Computed values

HSE06 predicts that monoclinic MgWO4 (+2% (001) biaxial strain, out-of-plane dimension fixed) (remark: without LO-TO splitting) has a maximum zone-center phonon frequency (no LO-TO splitting) of 919 cm⁻¹. Experiment gives unstrained MgWO4 (wolframite, P2/c) a highest zone-centre phonon of 916.8 cm⁻¹ (highest Raman-active mode (Ag); infrared modes not listed, Raman spectroscopy).

PBEsol gives B3NP2 (space group Imm2) (ε_[001] = +2.4%, uniaxial) (remark: without LO-TO splitting) a maximum zone-center phonon frequency (no LO-TO splitting) of 955 cm⁻¹.

PET-OMAD-S (machine-learned potential) predicts that SrIrAl4Si2 (space group P4/mmm) (remark: without LO-TO splitting) has a maximum zone-center phonon frequency (no LO-TO splitting) of 432 cm⁻¹.

PET-OMat-S (machine-learned potential) predicts that VTi3C4 (space group Cmmm) (remark: without LO-TO splitting) has a maximum zone-center phonon frequency (no LO-TO splitting) of 732 cm⁻¹.

PBEsol+D3(BJ) predicts that Sb2Se2Te (space group R-3m) ([11-20]–[0001] shear strain: +4.5%) (remark: without LO-TO splitting) has a maximum zone-center phonon frequency (no LO-TO splitting) of 199 cm⁻¹.

PBEsol+D3(BJ) gives Mg2Si (space group Fm-3m) ((111) in-plane biaxial strain of +2%) (remark: without LO-TO splitting) a maximum zone-center phonon frequency (no LO-TO splitting) of 307 cm⁻¹. In the lab, unstrained Mg2Si (Fm-3m) shows a highest zone-centre phonon of 266.9 cm⁻¹ (300 K, infrared-active TO mode).

r²SCAN gives Mg2CdZnO4 (space group P-4m2) (-1% uniaxial strain along [001]) (remark: without LO-TO splitting) a maximum zone-center phonon frequency (no LO-TO splitting) of 625 cm⁻¹.

r²SCAN predicts that Ba2TiMnO6 (space group Fm-3m) (on the lattice of Ba2ZrMnO6) (remark: without LO-TO splitting) has a maximum zone-center phonon frequency (no LO-TO splitting) of 628 cm⁻¹.

SevenNet-0 (machine-learned potential) gives MnAl (space group Pm-3m) (remark: without LO-TO splitting) a maximum zone-center phonon frequency (no LO-TO splitting) of 275 cm⁻¹.

r²SCAN predicts that B1 SrO ((001) in-plane biaxial strain of -1.6%) (remark: without LO-TO splitting) has a maximum zone-center phonon frequency (no LO-TO splitting) of 248 cm⁻¹. In the lab, unstrained SrO (Fm-3m) shows a highest zone-centre phonon of 224.2 cm⁻¹ (TO mode).

MACE-MPA-0 (machine-learned potential) predicts that Heusler MnCo2Si ((110) in-plane biaxial strain of +4.5%) (remark: without LO-TO splitting) has a maximum zone-center phonon frequency (no LO-TO splitting) of 338 cm⁻¹.

PET-OMAD-S (machine-learned potential) predicts that KScTe2 (space group P-3m1) (remark: without LO-TO splitting) has a maximum zone-center phonon frequency (no LO-TO splitting) of 243 cm⁻¹.

PET-OMat-S+D3(BJ) (machine-learned potential) gives GaSb3SeTe5 (space group Pm) (remark: without LO-TO splitting) a maximum zone-center phonon frequency (no LO-TO splitting) of 176 cm⁻¹.

r2SCAN+D3(BJ) predicts that cubic SrCl2 (-2.4% strain along the [110] axis, no transverse cell relaxation) (remark: without LO-TO splitting) has a maximum zone-center phonon frequency (no LO-TO splitting) of 199 cm⁻¹.

MACE-MPA-0 (machine-learned potential) predicts that NbCo4Al (space group F-43m) (ε_[001] = +0.75%, uniaxial) (remark: without LO-TO splitting) has a maximum zone-center phonon frequency (no LO-TO splitting) of 338 cm⁻¹.

SOGGA predicts that CsIrS2 (space group R-3m) (remark: without LO-TO splitting) has a maximum zone-center phonon frequency (no LO-TO splitting) of 341 cm⁻¹.